First-principles data

CoPt (Pm-3m, #221) by PW91 -> formation energy 0.10 eV per atom; vs measured: CoPt (P4/mmm): formation enthalpy = -25 kJ/mol (thermochemical compilation)